Calculated properties

With EAM (force field), we obtain for Fe4CoNi15 (P4/mmm) a shear modulus (Hill average) of 72.01 GPa, a Young's modulus (Hill average) of 188.4 GPa, an elastic constant C11 of 209.6 GPa, an elastic constant C12 of 140.4 GPa, an elastic constant C13 of 140.7 GPa and an elastic constant C33 of 209.1 GPa.
With DFT-PBEsol, we obtain for murdochite-type MnMg6O8 a shear modulus (Hill average) of 106.1 GPa, a Young's modulus (Hill average) of 255.7 GPa, an elastic constant C11 of 268.9 GPa and an elastic constant C12 of 82.58 GPa.
With DFT (LDA), we obtain for cubic strontium titanate a shear modulus (Hill average) of 124.5 GPa, a Young's modulus (Hill average) of 309.7 GPa, an elastic constant C11 of 381.4 GPa, an elastic constant C12 of 110.9 GPa, an elastic constant C44 of 117.9 GPa and a Poisson's ratio (Hill average) of 0.243. In the lab, it shows a shear modulus of 116.78 GPa (perovskite, cubic, 298 K, Hill average of single-crystal constants, ultrasonic pulse), a Young's modulus of 285 GPa, a C11 of 322 GPa (cubic perovskite, resonant ultrasound spectroscopy), a C12 of 103 GPa (cubic perovskite, 298 K), a C44 of 122 GPa (cubic perovskite, single crystal, 300 K, resonant ultrasound spectroscopy) and a Poisson's ratio of 0.226 (perovskite, 298 K, Hill average of single-crystal elastic constants, ultrasonic pulse).
Calculations on RuWV4 (P4/mmm, no. 123) with PET-OMat-S (machine-learned potential) yield a shear modulus (Hill average) of 82.35 GPa, a Young's modulus (Hill average) of 219.4 GPa, an elastic constant C11 of 364.0 GPa, an elastic constant C12 of 147.8 GPa, an elastic constant C13 of 144.7 GPa and an elastic constant C33 of 361.5 GPa.
Calculations on AuAgCs2Te2 (P-6m2, no. 187) with PET-MAD-S 1.6 (machine-learned potential) yield a shear modulus (Hill average) of 13.98 GPa, a Young's modulus (Hill average) of 35.46 GPa, an elastic constant C11 of 62.25 GPa, an elastic constant C12 of 28.05 GPa, an elastic constant C13 of 14.10 GPa and an elastic constant C33 of 24.50 GPa.
Calculations on Rh8Nb (I4/mmm, no. 139) with MACE-MPA-0 (machine-learned potential) yield a shear modulus (Hill average) of 128.7 GPa, a Young's modulus (Hill average) of 332.8 GPa, an elastic constant C11 of 460.6 GPa, an elastic constant C12 of 130.4 GPa, an elastic constant C13 of 210.0 GPa and an elastic constant C33 of 386.9 GPa.
Calculations on Ni3CoMo4Ge4 (Pm, no. 6) with PET-OMat-S (machine-learned potential) yield a shear modulus (Hill average) of 80.77 GPa, a Young's modulus (Hill average) of 214.2 GPa, a highest zone-centre vibration of the computed cell of 300.6 cm⁻¹, an energy of mixing from MoCoGe and MoNiGe in the Pnma structure of 1.325 meV/atom, a Poisson's ratio (Hill average) of 0.326 and a longitudinal speed of sound in a polycrystal of 5.814 km/s.
With PET-OMat-S (machine-learned potential), we obtain for BiZnSrSb (I4/mmm, no. 139) a shear modulus (Hill average) of 19.24 GPa, a Young's modulus (Hill average) of 49.35 GPa, an elastic constant C11 of 72.54 GPa, an elastic constant C12 of 31.74 GPa, an elastic constant C13 of 25.88 GPa and an elastic constant C33 of 42.82 GPa.
With PET-OMAD-S (machine-learned potential), we obtain for PtIr5Sc6 (Cmmm, no. 65) a shear modulus (Hill average) of 44.27 GPa, a Young's modulus (Hill average) of 121.6 GPa, a Poisson's ratio (Hill average) of 0.374, a longitudinal speed of sound in a polycrystal of 4.269 km/s, a transverse speed of sound in a polycrystal of 1.917 km/s and an elastic Debye temperature of 253.5 K.
With MACE-MPA-0 (machine-learned potential), we obtain for Al3Cu3Ni2 (P-62m, no. 189) a shear modulus (Hill average) of 55.21 GPa, a Young's modulus (Hill average) of 144.5 GPa, an elastic constant C11 of 192.8 GPa, an elastic constant C12 of 100.0 GPa, an elastic constant C13 of 85.50 GPa and an elastic constant C33 of 203.2 GPa.
Calculations on HfSc3Mg2 (P4/mmm, no. 123) with PET-MAD-S 1.6 (machine-learned potential) yield a shear modulus (Hill average) of 24.86 GPa, a Young's modulus (Hill average) of 64.53 GPa, an elastic constant C11 of 97.18 GPa, an elastic constant C12 of 13.19 GPa, an elastic constant C13 of 47.19 GPa and an elastic constant C33 of 70.14 GPa.
Calculations on Cs2ZnSnTe4 (I-42m) with PET-OMat-S (machine-learned potential) yield a shear modulus (Hill average) of 7.66 GPa, a Young's modulus (Hill average) of 19.33 GPa, an elastic constant C11 of 23.06 GPa, an elastic constant C12 of 8.79 GPa, an elastic constant C13 of 4.12 GPa and an elastic constant C33 of 44.44 GPa.